Task: estimate the r2SCAN result for orthorhombic Sc3Se4 (Cmmm, orthorhombic).
Answer: plasma frequency 3.4 eV, ⟨v_F²⟩^(1/2) 0.59 ×10⁶ m/s, total density of states at E_F (spin up + spin down) 0.29 per eV per atom, λ_ep 0.23, electron-phonon coupling parameter for transport 0.30 and energy below which phonons contribute 50% of the transport coupling constant λ_tr 21 meV

Q: What does r2SCAN give for Ca2Rh5B4 (Fmmm)?
A: The plasma frequency is 3.5 eV, the ⟨v_F²⟩^(1/2) is 0.40 ×10⁶ m/s, the ħω_ln is 27 meV, the λ-weighted rms phonon frequency √⟨ω²⟩ is 38 meV, the Eliashberg function moment 2∫ω α²F(ω) dω is 1000 meV² and the phonon energy at 50% of the integrated e-ph coupling strength λ is 26 meV.

Task: estimate the r2SCAN result for tetragonal TaZrN (P4/nmm, tetragonal).
Answer: plasma frequency 5.3 eV, ⟨v_F²⟩^(1/2) 0.60 ×10⁶ m/s, ħω_ln 23 meV, λ-weighted rms phonon frequency √⟨ω²⟩ 33 meV, Eliashberg function moment 2∫ω α²F(ω) dω 560 meV² and phonon energy at 50% of the integrated e-ph coupling strength λ 21 meV

Q: What does r2SCAN give for cubic Al2Hf6N (Fm-3m, cubic)?
A: The plasma frequency is 2.3 eV, the ⟨v_F²⟩^(1/2) is 0.20 ×10⁶ m/s, the total density of states at E_F (spin up + spin down) is 0.97 per eV per atom, the λ_ep is 1.00, the electron-phonon coupling parameter for transport is 0.99 and the energy below which phonons contribute 50% of the transport coupling constant λ_tr is 12 meV.

Task: estimate the r2SCAN result for orthorhombic CuPdRhTi (Pmmm, orthorhombic).
Answer: plasma frequency 2.8 eV, ⟨v_F²⟩^(1/2) 0.46 ×10⁶ m/s, total density of states at E_F (spin up + spin down) 0.19 per eV per atom, λ_ep 0.09, electron-phonon coupling parameter for transport 0.11 and energy below which phonons contribute 50% of the transport coupling constant λ_tr 23 meV

Task: estimate the r2SCAN result for monoclinic PdNiSi2 (P21/m, monoclinic).
Answer: plasma frequency 5.2 eV, ⟨v_F²⟩^(1/2) 0.68 ×10⁶ m/s, ħω_ln 20 meV, λ-weighted rms phonon frequency √⟨ω²⟩ 25 meV, Eliashberg function moment 2∫ω α²F(ω) dω 210 meV² and phonon energy at 50% of the integrated e-ph coupling strength λ 19 meV

Q: What does r2SCAN give for Zr2Ni21B6 (Fm-3m)?
A: The plasma frequency is 3.1 eV, the ⟨v_F²⟩^(1/2) is 0.23 ×10⁶ m/s, the ħω_ln is 25 meV, the λ-weighted rms phonon frequency √⟨ω²⟩ is 32 meV, the Eliashberg function moment 2∫ω α²F(ω) dω is 250 meV² and the phonon energy at 50% of the integrated e-ph coupling strength λ is 23 meV.

Task: estimate the PBEsol with spin–orbit coupling result for tetragonal GaIr4MgSc2 (P4/mmm, tetragonal).
Answer: plasma frequency 4.6 eV, ⟨v_F²⟩^(1/2) 0.62 ×10⁶ m/s, ħω_ln 16 meV, λ-weighted rms phonon frequency √⟨ω²⟩ 20 meV, Eliashberg function moment 2∫ω α²F(ω) dω 64 meV² and phonon energy at 50% of the integrated e-ph coupling strength λ 14 meV

Q: What does r2SCAN give for Y2Cu2In (P4/mbm)?
A: The plasma frequency is 4.0 eV, the ⟨v_F²⟩^(1/2) is 0.39 ×10⁶ m/s, the ħω_ln is 12 meV, the λ-weighted rms phonon frequency √⟨ω²⟩ is 14 meV, the Eliashberg function moment 2∫ω α²F(ω) dω is 110 meV² and the phonon energy at 50% of the integrated e-ph coupling strength λ is 12 meV.

Q: What does r2SCAN give for Mg4IrCu (I422)?
A: The plasma frequency is 2.6 eV, the ⟨v_F²⟩^(1/2) is 0.52 ×10⁶ m/s, the ħω_ln is 15 meV, the λ-weighted rms phonon frequency √⟨ω²⟩ is 21 meV, the Eliashberg function moment 2∫ω α²F(ω) dω is 53 meV² and the phonon energy at 50% of the integrated e-ph coupling strength λ is 17 meV.

Q: What does PBEsol with spin–orbit coupling give for YIr3B2 (P6/mmm)?
A: The plasma frequency is 4.1 eV, the ⟨v_F²⟩^(1/2) is 0.51 ×10⁶ m/s, the ħω_ln is 10 meV, the λ-weighted rms phonon frequency √⟨ω²⟩ is 22 meV, the Eliashberg function moment 2∫ω α²F(ω) dω is 390 meV² and the phonon energy at 50% of the integrated e-ph coupling strength λ is 7.8 meV.

Q: What does r2SCAN give for tetragonal NiCaGe (P4/nmm, tetragonal)?
A: The plasma frequency is 4.2 eV, the ⟨v_F²⟩^(1/2) is 0.43 ×10⁶ m/s, the total density of states at E_F (spin up + spin down) is 0.72 per eV per atom, the λ_ep is 0.51, the electron-phonon coupling parameter for transport is 0.56 and the energy below which phonons contribute 50% of the transport coupling constant λ_tr is 11 meV.

Q: What does r2SCAN give for ThCr2Si2-type Co2SrSi2?
A: The plasma frequency is 3.7 eV, the ⟨v_F²⟩^(1/2) is 0.53 ×10⁶ m/s, the total density of states at E_F (spin up + spin down) is 0.31 per eV per atom, the λ_ep is 0.18, the electron-phonon coupling parameter for transport is 0.20 and the energy below which phonons contribute 50% of the transport coupling constant λ_tr is 20 meV.

Q: What does r2SCAN give for hexagonal ordered ZrSb0.5P0.5 (P63/mmc, hexagonal)?
A: The plasma frequency is 2.5 eV, the ⟨v_F²⟩^(1/2) is 0.44 ×10⁶ m/s, the ħω_ln is 18 meV, the λ-weighted rms phonon frequency √⟨ω²⟩ is 24 meV, the Eliashberg function moment 2∫ω α²F(ω) dω is 87 meV² and the phonon energy at 50% of the integrated e-ph coupling strength λ is 20 meV.

Task: estimate the r2SCAN result for YCu8In3 (R3m).
Answer: plasma frequency 3.7 eV, ⟨v_F²⟩^(1/2) 0.66 ×10⁶ m/s, ħω_ln 12 meV, λ-weighted rms phonon frequency √⟨ω²⟩ 15 meV, Eliashberg function moment 2∫ω α²F(ω) dω 38 meV² and phonon energy at 50% of the integrated e-ph coupling strength λ 12 meV

Q: What does r2SCAN give for rhombohedral trinickel diselenide (R32, rhombohedral)?
A: The ħω_p,a is 3.3 eV and the plasma energy along the c axis is 3.3 eV.

Task: estimate the r2SCAN result for tetragonal CoTa4P (P4/mcc, tetragonal).
Answer: ħω_p,a 1.9 eV and plasma energy along the c axis 2.2 eV

Task: estimate the r2SCAN result for tetragonal Ni4La2GeP3 (P-4m2, tetragonal).
Answer: plasma frequency 3.7 eV, ⟨v_F²⟩^(1/2) 0.39 ×10⁶ m/s, ħω_ln 14 meV, λ-weighted rms phonon frequency √⟨ω²⟩ 19 meV, Eliashberg function moment 2∫ω α²F(ω) dω 230 meV² and phonon energy at 50% of the integrated e-ph coupling strength λ 13 meV

Q: What does r2SCAN give for tetragonal Ru2YSi2 (I4/mmm, tetragonal)?
A: The plasma frequency is 4.7 eV, the ⟨v_F²⟩^(1/2) is 0.58 ×10⁶ m/s, the total density of states at E_F (spin up + spin down) is 0.41 per eV per atom, the λ_ep is 0.29, the electron-phonon coupling parameter for transport is 0.30 and the energy below which phonons contribute 50% of the transport coupling constant λ_tr is 17 meV.

Q: What does r2SCAN give for epsilon-tungsten semicarbide?
A: The plasma frequency is 5.1 eV, the ⟨v_F²⟩^(1/2) is 0.48 ×10⁶ m/s, the ħω_ln is 16 meV, the λ-weighted rms phonon frequency √⟨ω²⟩ is 30 meV, the Eliashberg function moment 2∫ω α²F(ω) dω is 1000 meV² and the phonon energy at 50% of the integrated e-ph coupling strength λ is 14 meV.

Task: estimate the r2SCAN result for tetragonal InRuSc2 (P4/mmm, tetragonal).
Answer: plasma frequency 4.3 eV, ⟨v_F²⟩^(1/2) 0.68 ×10⁶ m/s, ħω_ln 16 meV, λ-weighted rms phonon frequency √⟨ω²⟩ 20 meV, Eliashberg function moment 2∫ω α²F(ω) dω 83 meV² and phonon energy at 50% of the integrated e-ph coupling strength λ 14 meV

Q: What does r2SCAN give for TiPt5Ga (P4/mmm)?
A: The plasma frequency is 4.1 eV, the ⟨v_F²⟩^(1/2) is 0.53 ×10⁶ m/s, the ħω_ln is 12 meV, the λ-weighted rms phonon frequency √⟨ω²⟩ is 15 meV, the Eliashberg function moment 2∫ω α²F(ω) dω is 46 meV² and the phonon energy at 50% of the integrated e-ph coupling strength λ is 12 meV.

Q: What does r2SCAN give for BaPdSn3 (I4mm)?
A: The ħω_p,a is 5.0 eV and the plasma energy along the c axis is 3.8 eV.

Q: What does PBEsol with spin–orbit coupling give for PtAuAl4 (P4/mmm)?
A: The ħω_p,a is 7.2 eV and the plasma energy along the c axis is 6.8 eV.

Q: What does r2SCAN give for orthorhombic RhNi3Sc4 (Pmmm, orthorhombic)?
A: The plasma frequency is 5.8 eV, the ⟨v_F²⟩^(1/2) is 0.58 ×10⁶ m/s, the ħω_ln is 15 meV, the λ-weighted rms phonon frequency √⟨ω²⟩ is 18 meV, the Eliashberg function moment 2∫ω α²F(ω) dω is 82 meV² and the phonon energy at 50% of the integrated e-ph coupling strength λ is 14 meV.

Q: What does r2SCAN give for Sn2Se3 (P-3m1)?
A: The ħω_p,a is 2.8 eV and the plasma energy along the c axis is 2.1 eV.

Task: estimate the PBEsol with spin–orbit coupling result for trigonal La2BaTe3 (P-3m1, trigonal).
Answer: plasma frequency 3.0 eV, ⟨v_F²⟩^(1/2) 0.48 ×10⁶ m/s, total density of states at E_F (spin up + spin down) 0.51 per eV per atom, λ_ep 0.28, electron-phonon coupling parameter for transport 0.32 and energy below which phonons contribute 50% of the transport coupling constant λ_tr 10 meV

Task: estimate the r2SCAN result for Heusler ScPd2In (Fm-3m).
Answer: plasma frequency 5.9 eV, ⟨v_F²⟩^(1/2) 0.70 ×10⁶ m/s, total density of states at E_F (spin up + spin down) 0.48 per eV per atom, λ_ep 0.45, electron-phonon coupling parameter for transport 0.53 and energy below which phonons contribute 50% of the transport coupling constant λ_tr 9.1 meV

Q: What does r2SCAN give for hexagonal close-packed aluminum?
A: The plasma frequency is 12.7 eV, the ⟨v_F²⟩^(1/2) is 1.61 ×10⁶ m/s, the total density of states at E_F (spin up + spin down) is 0.39 per eV per atom, the λ_ep is 0.44, the electron-phonon coupling parameter for transport is 0.36 and the energy below which phonons contribute 50% of the transport coupling constant λ_tr is 25 meV.
Measurements on Al (Fm-3m) find a plasma energy of 12.3 eV (Drude fit to optical data) and an electron–phonon coupling constant of 0.38 (by McMillan's formula, inverted McMillan formula from Tc and the Debye temperature).

Task: estimate the r2SCAN result for hexagonal HfScB4 (P6/mmm, hexagonal).
Answer: plasma frequency 5.5 eV, ⟨v_F²⟩^(1/2) 0.73 ×10⁶ m/s, ħω_ln 49 meV, λ-weighted rms phonon frequency √⟨ω²⟩ 60 meV, Eliashberg function moment 2∫ω α²F(ω) dω 960 meV² and phonon energy at 50% of the integrated e-ph coupling strength λ 62 meV

Q: What does r2SCAN give for Pd3Se2 (R32)?
A: The ħω_p,a is 3.4 eV and the plasma energy along the c axis is 3.5 eV.

Q: What does PBEsol with spin–orbit coupling give for tetragonal AgHf2 (I4/mmm, tetragonal)?
A: The ħω_p,a is 3.5 eV and the plasma energy along the c axis is 3.6 eV.